{"formula": "pyrite-type GeN2", "xc": "PET-OMat-S (machine-learned potential)", "mean atomic volume [Å^3/atom]": 8.9}
{"formula": "Hf3Ge2", "sg": "P4/mbm", "case": "-2.4% biaxial strain in the (001) plane", "lab value": "unstrained Hf3Ge2 (P4/mbm): band gap = 0 eV (metallic, no gap)", "xc": "rSCAN", "calculated Eg [eV]": 0.00}
{"formula": "SrMg4Ge3", "sg": "P4/mmm", "xc": "LDA", "remark": "doubtful: it includes the strain energy of another functional's geometry", "E_f [eV/atom]": -0.42}
{"formula": "Sr2TeCl2", "sg": "R-3m", "case": "on the lattice of Sr2TeBr2", "xc": "rev-vdW-DF2", "calculated Eg [eV]": 2.76}
{"formula": "CaAlF5", "sg": "Immm", "xc": "PBEsol", "E_f [eV/atom]": -3.74}
{"formula": "Au2PdSn4", "sg": "R-3m", "xc": "PBEsol", "bulk elastic modulus [GPa]": 89}
{"formula": "Cs4BeAs2", "sg": "R-3m", "xc": "SevenNet-0 (machine-learned potential)", "lowest ω_opt(Γ) (< 0 if imaginary) [cm-1]": 30.92}
{"formula": "C12H8Br2CuN4", "sg": "P-1", "xc": "PET-OMat-S (machine-learned potential)", "remark": "doubtful: it includes the strain energy of another functional's geometry", "E_f [eV/atom]": -0.01}
{"formula": "chalcopyrite ZnSiAs2", "case": "-1.2% biaxial strain in the (110) plane", "lab value": "unstrained ZnSiAs2 (I-42d): smallest direct gap = 2.12 eV (300 K, reflectance spectra)", "xc": "HSE06", "calculated lowest direct bandgap [eV]": 1.687, "E(ε) − E(0) [meV per atom]": 3.500, "average in-plane stress (tensile positive) [GPa]": -2.018}
{"formula": "LaSnO2Br", "sg": "I4mm", "xc": "r2SCAN", "hole effective mass mh* harmonically averaged over directions [m₀]": 1.519, "modulus of rigidity (Hill average) [GPa]": 24.72, "Young's modulus (Voigt–Reuss–Hill average) [GPa]": 58.18, "elastic stiffness c11 [GPa]": 109.3, "elastic stiffness c12 [GPa]": 51.06}
{"formula": "Zr2Zn3Al3", "sg": "Pmmm", "case": "+0.75% biaxial strain in the (100) plane", "xc": "GAM", "average DOS within approximately ±0.2 eV of the Fermi level [states/eV per atom]": 0.315, "E(ε) − E(0) [meV per atom]": 1.050, "average in-plane stress (tensile positive) [GPa]": 1.597}
{"formula": "LuSe2", "sg": "Pmmn", "xc": "BEEF-vdW", "average DOS within approximately ±0.4 eV of the Fermi level [states/eV per atom]": 0.149}
{"formula": "Sc5Sb4Se", "sg": "I4/m", "xc": "HSE06", "calculated Eg [eV]": 0.00}
{"formula": "HfNb3O6", "sg": "R-3", "xc": "r2SCAN", "hole effective mass mh* harmonically averaged over directions [m₀]": 3.011}
{"formula": "Hg2BeSeTe2", "sg": "P3m1", "xc": "PET-OMat-S (machine-learned potential)", "mean atomic volume [Å^3/atom]": 30.1}
{"formula": "ordered Cs2SnCl2I0.5Br1.5", "sg": "Amm2", "xc": "DD-RSH-CAM", "remark": "doubtful: the k-mesh, or the interpolation on it, may be too coarse", "strong optical absorption onset E_onset at 10 μm⁻¹ [eV]": 3.056, "reflectance R at λ = 589 nm [%]": 10.89, "refractive index n (λ = 589 nm)": 1.985, "extinction coefficient κ (λ = 589 nm)": 0.000}